Calculated properties

Formula; Space group; Case; Theory; Remark; Result; experiment
titanium niobium aluminum carbide (Ti₂NbAlC₂); #156; -; r2SCAN meta-GGA; -; density of electronic states g(E) within roughly 0.4 eV on either side of the Fermi level 0.311 states/eV per atom; -
yttrium scandium indium nitride (YScInN₃); #107; -; WC; -; calculated VBM–CBM gap 0.6 eV; -
ordered Mg₀.₇₅Hg₀.₂₅S; #156; -; PET-OMat-S (machine-learned potential); -; "C44 17.66 GPa; Poisson's ratio (Hill) 0.347; isotropic aggregate VP 4.742 km s⁻¹; vt (polycrystal) 2.297 km s⁻¹; Debye temperature derived from elastic moduli 266.3 K"; -
CdAlGaS4; I-4; -; DFT (PBEsol); -; CBM effective mass 0.23 mₑ; -
NaGa₄ intermetallic; #139; uniaxial ε_[001] = +1%, ε⊥ = 0; DFT (PBEsol); without LO-TO splitting; highest-frequency Γ mode without LO–TO splitting 240 cm⁻¹; -
zincblende indium antimonide; -; -; HSE03; -; calculated VBM–CBM gap 0.0 eV; band gap = 0.18 eV (zincblende, 298 K)
sodium yttrium nickel silicide (NaYNi₄Si₂); #187; -; DFT-LDA; -; volume 15 Å^3/atom; -
trigonal tellurium; -; ε_biax = -2.25% in the (0001) plane; r²SCAN+rVV10; -; volume 33 Å^3/atom; unstrained Te (P3121): volume = 34.00 Å³/atom (diffraction)
SrCuSb; P63/mmc; +1% uniaxial strain along [0001]; DFT (PBE); -; "strain energy 0.447 meV/atom; uniaxial stress (+ tensile, − compressive) 0.535 GPa"; -
gallium telluride; -; ultrathin sheet, ΔL/L0 = +6% along the in-plane direction orthogonal to a shortest lattice vector, other dimensions clamped; SevenNet-l3i5 (machine-learned potential); -; "strain energy 18.85 meV/atom; uniaxial stress (tension positive) 2.649 N/m"; -
K2CaC2O6; R-3m; -; PBE0@PBE; -; calculated VBM–CBM gap 7.3 eV; -
ordered InP₀.₇₅As₀.₂₅; #8; ε_biax = +1.5% in the (001) plane; rSCAN; -; volume 27 Å^3/atom; -
Ni₃Ag₃Sn₂ intermetallic; #115; ε_biax = -3% in the (110) plane; DFT-LDA; -; volume 15 Å^3/atom; -
hafnia; #181; -; r2SCAN meta-GGA; -; calculated minimum direct energy gap 5.030 eV; HfO2 (phase not stated): smallest direct gap = 5.9 eV
indium lithium oxide (InLiO); #123; -; DFT-LDA; -; "mass density 6.019 g/cm^3; mean nearest-neighbour distance 2.119 angstrom; cell parameter a 2.931 angstrom; c 4.424 angstrom; average distance from the Li site to its 2 nearest neighbors 2.073 angstrom"; -
ordered Ga₀.₅Al₀.₅As₀.₅Sb₀.₅; #160; at the lattice parameters of GaAlPSb; PET-OMat-S+D3(BJ) (machine-learned potential); -; lowest zone-center optical phonon frequency (negative if imaginary) 43.13 cm⁻¹; -
Co₉Pt₂Pd intermetallic; #123; -; DFT (PBE); -; "mass density 11.66 g/cm^3; mean nearest-neighbour distance 2.580 angstrom; cell parameter a 3.654 angstrom; c 10.95 angstrom; average distance from the Co site to its 12 nearest neighbors 2.583 angstrom"; -
ordered Al₀.₂Ga₀.₈As; #82; -; r2SCAN meta-GGA; -; "reciprocal of the direction-averaged inverse hole effective mass 0.152 mₑ; Voigt–Reuss–Hill shear modulus 47.07 GPa; isotropic Young's modulus in the Voigt–Reuss–Hill (VRH) scheme 116.4 GPa; Poisson's ratio (Hill) 0.236; theoretical Vickers hardness (Hv, empirical model) 7.108 GPa"; -
scandium aluminum nitride (Sc₅AlN₆); #12; ε_biax = -0.8% in the (001) plane; PET-OMAD-S (machine-learned potential); -; "strain energy 2.019 meV/atom; average in-plane stress (tensile positive) -3.811 GPa"; -
L12 PbPt₃; #221; -; DFT (PBE); -; Debye temperature derived from elastic moduli 199.5 K; -
potassium scandium tin oxide (KScSn₂O₆); #38; -; DFT (PBE); -; reciprocal of the direction-averaged inverse hole effective mass 1.629 mₑ; -
HfSi4C5; R3m; -; GFN1-xTB (tight binding); -; volume 12 Å^3/atom; -
ordered Hf₀.₇₅Ti₀.₂₅S₂; #115; -; DFT (PBE); -; volume 20 Å^3/atom; -
Zr2Ti3N5; C2/m; -; DFT (PBE); -; volume 11 Å^3/atom; -
NbWGe2Si2; Cm; +2% biaxial strain in the (001) plane, other dimensions held; revPBE; -; density of electronic states g(E) within roughly 0.2 eV on either side of the Fermi level 0.275 states/eV per atom; -
ordered In₁.₅Ga₀.₅O₃; #146; ε_biax = -0.8% in the (10-10) plane; DFT (PBEsol); -; calculated VBM–CBM gap 1.4 eV; -
chromium vanadium oxide (CrV₃O₆); #146; -; DFT (PBE); doubtful; c 13.90 angstrom; -
Cu3Au-type Cu₃Pd; -; -; DFT (PBE); -; bulk modulus B 147 GPa; -
Al₂B₂N₃P; #156; -; r²SCAN+D3(BJ); doubtful; ΔHf -0.4 eV per atom; -
WMoS4; P-6m2; +4.5% biaxial strain in the (0001) plane; TPSS; doubtful: the gap is so narrow that the bands may be crossed or inverted; calculated minimum direct energy gap 1.093 eV; unstrained Mo0.5W0.5S2 (alloy, P63/mmc): smallest direct gap = 1.86 eV (300 K, A exciton transition energy, exciton binding not added)
magnesium tin oxide (MgSnO₂); #160; at the lattice parameters of MgZnO₂; DFT (PBE); doubtful: the gap is so narrow that the bands may be crossed or inverted; calculated minimum direct energy gap 0.219 eV; -
ordered Hf₀.₅Zr₀.₅GeO₄; #89; ε_biax = -1.2% in the (001) plane; HSE06@PBE; -; calculated VBM–CBM gap 5.8 eV; -